Computed values

Compound; Symmetry; Case; Functional; Remark; Result; measured
NaYIn2Br6; R3, no. 146; under +5.4% shear between [0001] and [11-20]; hybrid DFT (HSE06); -; "calculated direct band gap 4.338 eV; strain energy per atom 2.014 meV/atom; τ 0.309 GPa"; -
KRb3BeP2; R3m, no. 160; -; PET-OMat-S (machine-learned potential); -; "VRH shear modulus G 7.53 GPa; isotropic Young's modulus in the Voigt–Reuss–Hill (VRH) scheme 19.42 GPa; Γ-point frequency of the computational cell's topmost phonon branch 836.6 cm⁻¹; mixing energy relative to Rb4BeP2 and K4BeP2 in the R-3m structure 5.734 meV/atom; Voigt-Reuss-Hill Poisson ratio ν_VRH 0.289; polycrystalline longitudinal sound velocity 3.238 km/s"; -
Au2AgCoIn2; P-4m2, no. 115; -; r2SCAN+rVV10; not the ground state; heat of formation 0.06 eV per atom; -
LaCo2B2; I4/mmm; -3% biaxial strain in the (001) plane; DFT (r2SCAN); -; "lowest q = 0 optical phonon frequency ν_opt (minus sign if imaginary) 123.7 cm⁻¹; 300 K lattice-scattering resistivity in the basal plane 22.56 μΩ cm; c-axis electron-phonon resistivity at room temperature 17.86 μΩ cm; λ_ep 0.335; 300 K electron mean free path 7.068 nm"; unstrained LaCo2B2 (I4/mmm): resistivity = 70 μΩ cm (polycrystal, 300 K, DC four-probe)
Mg2CdZn3Te6; P3m1, no. 156; (0001) biaxial strain, ε = +0.8%; DFT (r2SCAN); -; "strain energy per atom 1.023 meV/atom; average of the two in-plane principal stresses (tension taken as positive) 0.644 GPa"; -
ordered Cd0.4Zn0.6O; Cm, no. 8; -; DD-RSH-CAM; -; calculated direct band gap 2.447 eV; Cd0.4Zn0.6O (alloy, wurtzite, P63mc): optical gap = 2.95 eV (direct, electrodeposited polycrystalline film, optical transmission)
SrMg2In3Pd2; Cm, no. 8; -; hybrid DFT (HSE06); -; "electronic density of states near the Fermi level (within about 0.4 eV) 0.369 states/eV per atom; mixing energy relative to SrMg5Pd2 and SrIn5Pd2 in the Immm structure -66.73 meV/atom"; -
LaAl3; Pmmn; -; optB86b-vdW; -; "electronic density of states near the Fermi level (within about 0.2 eV) 0.368 states/eV per atom; E − E(P63/mmc) 50.16 meV/atom"; -
akimotoite (MgSiO3); R-3, no. 148; under +4.5% shear between [11-20] and [0001]; rigid-ion Morse (force field); -; "strain energy per atom 3.905 meV/atom; τ 3.034 GPa"; -
RuMn; R-3m, no. 166; -; DFT (r2SCAN); "not the ground state; doubtful; without LO-TO splitting"; highest optical phonon frequency at Γ 262 cm⁻¹; -
Bi2Pd; Fm-3m, no. 225; -; DFT-PBEsol; -; "electronic density of states near the Fermi level (within about 0.2 eV) 0.337 states/eV per atom; Fermi-surface average of v_F 8.402 10⁵ m/s"; -
TeICl; P1, no. 1; -; optPBE-vdW; -; V/N 37.0 Å^3/atom; -
CaLaPdCu; F-43m, no. 216; -; DFT-PBEsol; -; "elastic constant C44 25.12 GPa; ħω_p (directional average) 4.544 eV; direction-averaged ρλ 12.43 10⁻¹⁶ Ω m²; Voigt-Reuss-Hill Poisson ratio ν_VRH 0.328; polycrystalline longitudinal sound velocity 3.850 km/s; polycrystalline shear wave velocity 1.946 km/s"; -
Zr2HfNbSe8; C2/m, no. 12; (100) biaxial strain, ε = +1%; r2SCAN+rVV10; -; V/N 24.8 Å^3/atom; -
Mg2HgO3; Cmcm, no. 63; -; DFT-PBEsol; -; V/N 11.4 Å^3/atom; -
Ga5PAsSb3; R3m; +1.6% biaxial strain in the (10-10) plane, other dimensions held; DFT (r2SCAN); -; "mean nearest-neighbour distance 2.527 Å; minimum first-shell coordination distance d_min of P 2.386 Å; first-shell P bond distance (max.) 2.541 Å"; -
Sc4Ga3Si5; Cm, no. 8; -; DFT-PBEsol; doubtful; mixing energy relative to ScSi2 and ScGa2 in the Cmcm structure 33.49 meV/atom; -
LaNbO4; P4/nbm, no. 125; -; SevenNet-0 (machine-learned potential); -; V/N 14.3 Å^3/atom; LaNbO4 (C2/c): volume = 13.95 Å³/atom (diffraction)
Ni2Cu2Al; I4/mmm, no. 139; (001) biaxial strain, ε = +1%; DFT (r2SCAN); -; "electronic density of states near the Fermi level (within about 0.2 eV) 0.433 states/eV per atom; strain energy per atom 0.767 meV/atom; average of the two in-plane principal stresses (tension taken as positive) 1.051 GPa"; -
LiCaCoH6; F-43m, no. 216; (110) biaxial strain, ε = -2%; DFT-PBEsol; without LO-TO splitting; highest optical phonon frequency at Γ 1897 cm⁻¹; -
CaLa2TiO6; R-3, no. 148; -; LC-ωPBE; -; calculated band-gap energy 10.46 eV; -
W3Ge5As; C2, no. 5; -; hybrid DFT (HSE06); -; heat of formation 0.24 eV per atom; -
InHgBi2P2; Pm, no. 6; -; hybrid DFT (HSE06); -; K_0 38 GPa; -
AlMo7; P4/mmm, no. 123; -; DFT (r2SCAN); -; lowest q = 0 optical phonon frequency ν_opt (minus sign if imaginary) 146.6 cm⁻¹; -